Ho2Al3Si2 (C2/m): theory against experiment

Volume
- calculated, r2SCAN meta-GGA: 18.67 Å³/atom
- lab: 18.62 Å³/atom (diffraction)